{"compound": "IrGe", "space_group": "P63/mmc", "method": "MS1", "formation energy from the elements [eV per atom]": -0.3, "expt.": "IrGe (Pnma): formation enthalpy = -66.2 kJ/mol, or -0.343 eV per atom (by direct synthesis calorimetry)"}
{"compound": "Sc2AlSiGe", "space_group": "Imm2", "method": "DFT (r2SCAN)", "remark": "without LO-TO splitting", "highest optical phonon frequency at Γ [1/cm]": 388}